{"formula": "Sc2TiSiO7", "sg": "Cm", "case": "(010) surface, 4.3 Å film", "xc": "GLLB-SC", "calculated Eg [eV]": 6.2}
{"formula": "TiMoN", "sg": "No. 119", "xc": "r2SCAN meta-GGA", "calculated Eg [eV]": 0.0}
{"formula": "PbZnS₂", "sg": "No. 160", "case": "(112̄0) facet, 7.8 Å film", "xc": "HSE06@PBE", "calculated Eg [eV]": 2.5}
{"formula": "Ba₂InBi", "sg": "No. 38", "case": "(0 1 0) facet, 8.0 Å film", "xc": "DFT (PBE)", "calculated Eg [eV]": 0.0}
{"formula": "scheelite-type sodium perrhenate", "case": "(0 0 1) facet, 11.5 Å film", "xc": "HSE06@PBE", "calculated Eg [eV]": 5.2}
{"formula": "Al₃PAs₂", "sg": "No. 119", "case": "(1 0 0) facet, 8.0 Å film", "xc": "HSE06@PBE", "calculated Eg [eV]": 1.9}
{"formula": "BaCd2Sb2", "sg": "P-3m1", "case": "(10-11) surface, 3.7 Å film", "xc": "DFT (PBEsol)", "calculated Eg [eV]": 0.7}
{"formula": "In₄AlGa₃S₂Se₆", "sg": "No. 156", "xc": "B3LYP", "calculated Eg [eV]": 1.6}
{"formula": "defect chalcopyrite zinc indium telluride", "xc": "HSE06@PBE", "calculated Eg [eV]": 1.5, "experiment": "band gap 1.4 eV (indirect, photoconductivity)"}
{"formula": "LiZnPTe4", "sg": "I-4", "xc": "rev-vdW-DF2", "calculated Eg [eV]": 0.2}
{"formula": "Nb₂Mo₃", "sg": "No. 12", "case": "(1 1 0) facet, 12.7 Å film", "xc": "optB88-vdW", "calculated Eg [eV]": 0.0}
{"formula": "Mg₂ZnO₃", "sg": "No. 164", "xc": "PBEsol+D3(BJ)", "calculated Eg [eV]": 3.0}
{"formula": "MoPt2", "sg": "Immm", "case": "(001) surface, 8.3 Å film", "xc": "DFT (PBEsol)", "calculated Eg [eV]": 0.0}
{"formula": "Ge₅STe₄", "sg": "No. 8", "xc": "HSE06@PBE", "calculated Eg [eV]": 0.6}
{"formula": "LiYNCl", "sg": "No. 160", "xc": "HSE06@PBE", "calculated Eg [eV]": 4.8}
{"formula": "BaRu₂P₂", "sg": "No. 139", "xc": "DFT (PBE)", "calculated Eg [eV]": 0.0}
{"formula": "Zr₂CN", "sg": "No. 123", "xc": "AM05", "calculated Eg [eV]": 0.0}
{"formula": "PdSn₄", "sg": "No. 68", "case": "(1 1 0) facet, 5.6 Å film", "xc": "WC", "calculated Eg [eV]": 0.0}
{"formula": "calcium diantimonide", "sg": "No. 11", "case": "(0 1 0) facet, 4.3 Å film", "xc": "WC", "remark": "doubtful", "calculated Eg [eV]": 0.0, "experiment": "bulk CaSb2 (P21/m): band gap 0 eV (a metal, no gap)"}
{"formula": "wurtzite CdTe", "sg": "P63mc", "case": "(10-10) surface, 16.2 Å film", "xc": "HSE06@PBE", "calculated Eg [eV]": 1.7, "experiment": "CdTe (P63mc): band gap 1.47 eV (film, UV-Vis absorption)"}
{"formula": "hexagonal-diamond germanium", "case": "(112̄0) facet, 4.1 Å film, hydrogen-capped", "xc": "HSE06 hybrid DFT", "calculated Eg [eV]": 3.4}
{"formula": "MgCd₂S₃", "sg": "No. 44", "case": "(0 1 0) facet, 18.4 Å film", "xc": "HSE06@PBE", "calculated Eg [eV]": 2.8}
{"formula": "MgCd2Te3", "sg": "P3m1", "case": "(11-20) surface, 4.6 Å film", "xc": "HSE06 hybrid DFT", "calculated Eg [eV]": 3.0}
{"formula": "InGaSe₂", "sg": "No. 164", "case": "free-standing 2D crystal, 3 layers", "xc": "PBE+D3(BJ)", "calculated Eg [eV]": 0.9}